DFT results

At the Boltzmann equation in the hybrid HSE06 level, Ba3Zn2P4 [#12] (temperature: 300) shows an average lattice thermal conductivity at 300 K from the Boltzmann transport equation (HSE06) of 1.97 W/m-K, a smallest principal value of the HSE06 BTE lattice thermal conductivity tensor at 300 K of 1.57 W/m-K, a highest-to-lowest directional ratio of lattice thermal conductivity κ_l at 300 K obtained by solving the BTE with HSE06 of 1.56, a phonon ⟨Γ/ω⟩ at 300 K (HSE06, BTE) of 3.08 % and a ratio of coherences' conductivity κ_C to total lattice thermal conductivity at 300 K (Boltzmann equation, HSE06) of 6.47 %.

At the Boltzmann equation in the hybrid HSE06 level, Cu2GaAlSe4 [#82] (temperature: 300) shows an average lattice thermal conductivity at 300 K from the Boltzmann transport equation (HSE06) of 5.99 W/m-K, a smallest principal value of the HSE06 BTE lattice thermal conductivity tensor at 300 K of 5.76 W/m-K, a highest-to-lowest directional ratio of lattice thermal conductivity κ_l at 300 K obtained by solving the BTE with HSE06 of 1.12, a phonon ⟨Γ/ω⟩ at 300 K (HSE06, BTE) of 2.03 % and a ratio of coherences' conductivity κ_C to total lattice thermal conductivity at 300 K (Boltzmann equation, HSE06) of 1.74 %.

At the Boltzmann equation in the hybrid HSE06+D3 level, stannic sulfate [#15] (temperature: 300) shows an average lattice thermal conductivity at 300 K from the Boltzmann transport equation (HSE06) of 1.24 W/m-K, a phonon ⟨Γ/ω⟩ at 300 K (HSE06, BTE) of 4.61 % and a ratio of coherences' conductivity κ_C to total lattice thermal conductivity at 300 K (Boltzmann equation, HSE06) of 18.92 %.

At the Boltzmann equation in the hybrid HSE06 level, LaBi2O4I [#123] (temperature: 300) shows an average lattice thermal conductivity at 300 K from the Boltzmann transport equation (HSE06) of 4.14 W/m-K, a smallest principal value of the HSE06 BTE lattice thermal conductivity tensor at 300 K of 1.04 W/m-K, a highest-to-lowest directional ratio of lattice thermal conductivity κ_l at 300 K obtained by solving the BTE with HSE06 of 5.46, a phonon ⟨Γ/ω⟩ at 300 K (HSE06, BTE) of 3.90 % and a ratio of coherences' conductivity κ_C to total lattice thermal conductivity at 300 K (Boltzmann equation, HSE06) of 5.36 %.

At the Boltzmann equation in the hybrid HSE06 level, CaGd4ON4 [#87] (temperature: 300) (remark: without scattering by spins) shows an average lattice thermal conductivity at 300 K from the Boltzmann transport equation (HSE06) of 7.32 W/m-K, a smallest principal value of the HSE06 BTE lattice thermal conductivity tensor at 300 K of 7.10 W/m-K and a highest-to-lowest directional ratio of lattice thermal conductivity κ_l at 300 K obtained by solving the BTE with HSE06 of 1.09.

At the Boltzmann equation in the hybrid HSE06 level, BaSr2UN4 [#42] (temperature: 300) shows an average lattice thermal conductivity at 300 K from the Boltzmann transport equation (HSE06) of 4.04 W/m-K, a smallest principal value of the HSE06 BTE lattice thermal conductivity tensor at 300 K of 3.04 W/m-K, a highest-to-lowest directional ratio of lattice thermal conductivity κ_l at 300 K obtained by solving the BTE with HSE06 of 1.88, a phonon ⟨Γ/ω⟩ at 300 K (HSE06, BTE) of 2.84 % and a ratio of coherences' conductivity κ_C to total lattice thermal conductivity at 300 K (Boltzmann equation, HSE06) of 5.74 %.

According to Boltzmann equation in the hybrid HSE06, antifluorite dimagnesium silicide (temperature: 300) has an average lattice thermal conductivity at 300 K from the Boltzmann transport equation (HSE06) of 11.63 W/m-K, a smallest principal value of the HSE06 BTE lattice thermal conductivity tensor at 300 K of 11.63 W/m-K, a highest-to-lowest directional ratio of lattice thermal conductivity κ_l at 300 K obtained by solving the BTE with HSE06 of 1.00, a phonon ⟨Γ/ω⟩ at 300 K (HSE06, BTE) of 1.50 % and a ratio of coherences' conductivity κ_C to total lattice thermal conductivity at 300 K (Boltzmann equation, HSE06) of 1.00 %. Experiment gives Mg2Si (Fm-3m) a thermal conductivity of 7.9 W/(m K) (298 K, lattice part).

At the Boltzmann equation in the hybrid HSE06 level, Ca2Ti3O8 [#12] (temperature: 300) shows an average lattice thermal conductivity at 300 K from the Boltzmann transport equation (HSE06) of 3.26 W/m-K, a smallest principal value of the HSE06 BTE lattice thermal conductivity tensor at 300 K of 2.91 W/m-K, a highest-to-lowest directional ratio of lattice thermal conductivity κ_l at 300 K obtained by solving the BTE with HSE06 of 1.25, a phonon ⟨Γ/ω⟩ at 300 K (HSE06, BTE) of 6.85 % and a ratio of coherences' conductivity κ_C to total lattice thermal conductivity at 300 K (Boltzmann equation, HSE06) of 24.34 %.

According to Boltzmann equation in the hybrid HSE06, yttrium oxyselenide [#164] (temperature: 300) has an average lattice thermal conductivity at 300 K from the Boltzmann transport equation (HSE06) of 14.12 W/m-K, a smallest principal value of the HSE06 BTE lattice thermal conductivity tensor at 300 K of 12.86 W/m-K, a highest-to-lowest directional ratio of lattice thermal conductivity κ_l at 300 K obtained by solving the BTE with HSE06 of 1.15, a phonon ⟨Γ/ω⟩ at 300 K (HSE06, BTE) of 1.22 % and a ratio of coherences' conductivity κ_C to total lattice thermal conductivity at 300 K (Boltzmann equation, HSE06) of 0.95 %.

At the Boltzmann equation in the hybrid HSE06 level, CdZnTe2 [P-4m2] (temperature: 300) shows an average lattice thermal conductivity at 300 K from the Boltzmann transport equation (HSE06) of 6.47 W/m-K, a smallest principal value of the HSE06 BTE lattice thermal conductivity tensor at 300 K of 5.88 W/m-K, a highest-to-lowest directional ratio of lattice thermal conductivity κ_l at 300 K obtained by solving the BTE with HSE06 of 1.15 and a phonon ⟨Γ/ω⟩ at 300 K (HSE06, BTE) of 1.30 %. In the lab, Cd0.5Zn0.5Te (alloy, F-43m) shows a thermal conductivity of 2.473 W/(m K) (295 K, photopyroelectric diffusivity and effusivity).

According to Boltzmann equation in the hybrid HSE06, beta-trisilicon tetranitride (temperature: 300, grain: 1) has an average lattice thermal conductivity at 300 K from the Boltzmann transport equation (HSE06) of 200.33 W/m-K, a smallest principal value of the HSE06 BTE lattice thermal conductivity tensor at 300 K of 137.87 W/m-K, a highest-to-lowest directional ratio of lattice thermal conductivity κ_l at 300 K obtained by solving the BTE with HSE06 of 2.36, a phonon ⟨Γ/ω⟩ at 300 K (HSE06, BTE) of 0.17 %, a ratio of coherences' conductivity κ_C to total lattice thermal conductivity at 300 K (Boltzmann equation, HSE06) of 0.10 % and a direction-averaged κ_L for 1 nm grains at 300 K from the HSE06 phonon BTE of 2.72 W/m-K. When it is measured, the thermal conductivity is 29 W/(m K) (ceramic, hot-pressed sintered body).

According to Boltzmann equation in the hybrid HSE06, Sr4SbAsO [#129] (temperature: 300) has an average lattice thermal conductivity at 300 K from the Boltzmann transport equation (HSE06) of 1.34 W/m-K, a HSE06 lattice thermal conductivity along the least conductive direction at 300 K of 0.87 W/m-K, a κ_lat anisotropy (most conductive over least conductive direction) at T = 300 K in HSE06 of 1.81, a mean fractional phonon linewidth ⟨Γ/ω⟩ at T = 300 K from HSE06 of 7.5 % and a ratio of coherences' conductivity κ_C to total lattice thermal conductivity at 300 K (Boltzmann equation, HSE06) of 15.16 %.

According to Boltzmann equation in the hybrid HSE06, BeZnSi2As4 [#82] (temperature: 300) has an average lattice thermal conductivity at 300 K from the Boltzmann transport equation (HSE06) of 39.53 W/m-K, a smallest principal value of the HSE06 BTE lattice thermal conductivity tensor at 300 K of 37.32 W/m-K, a highest-to-lowest directional ratio of lattice thermal conductivity κ_l at 300 K obtained by solving the BTE with HSE06 of 1.09, a phonon ⟨Γ/ω⟩ at 300 K (HSE06, BTE) of 0.39 % and a ratio of coherences' conductivity κ_C to total lattice thermal conductivity at 300 K (Boltzmann equation, HSE06) of 0.14 %.

According to Boltzmann equation in the hybrid HSE06, β-dialuminium titanium pentaoxide [#63] (temperature: 300) has an average lattice thermal conductivity at 300 K from the Boltzmann transport equation (HSE06) of 11.43 W/m-K, a smallest principal value of the HSE06 BTE lattice thermal conductivity tensor at 300 K of 10.35 W/m-K, a phonon ⟨Γ/ω⟩ at 300 K (HSE06, BTE) of 2.79 % and a ratio of coherences' conductivity κ_C to total lattice thermal conductivity at 300 K (Boltzmann equation, HSE06) of 7.72 %. In the lab, it shows a thermal conductivity of 2 W/(m K) (tialite, ceramic, sintered at 1500 C, density only 2.9-3.0 g/cm3).

At the Boltzmann equation in the hybrid HSE06 level, Sc3GaO6 [#148] (temperature: 300) shows an average lattice thermal conductivity at 300 K from the Boltzmann transport equation (HSE06) of 12.35 W/m-K, a HSE06 lattice thermal conductivity along the least conductive direction at 300 K of 11.71 W/m-K, a highest-to-lowest directional ratio of lattice thermal conductivity κ_l at 300 K obtained by solving the BTE with HSE06 of 1.08, a phonon ⟨Γ/ω⟩ at 300 K (HSE06, BTE) of 1.59 % and a ratio of coherences' conductivity κ_C to total lattice thermal conductivity at 300 K (Boltzmann equation, HSE06) of 6.54 %.

According to Boltzmann equation in the hybrid HSE06, ZnBeTe2 [#115] (temperature: 300) has an average lattice thermal conductivity at 300 K from the Boltzmann transport equation (HSE06) of 20.39 W/m-K, a smallest principal value of the HSE06 BTE lattice thermal conductivity tensor at 300 K of 17.96 W/m-K, a highest-to-lowest directional ratio of lattice thermal conductivity κ_l at 300 K obtained by solving the BTE with HSE06 of 1.20, a phonon ⟨Γ/ω⟩ at 300 K (HSE06, BTE) of 0.50 % and a ratio of coherences' conductivity κ_C to total lattice thermal conductivity at 300 K (Boltzmann equation, HSE06) of 0.20 %.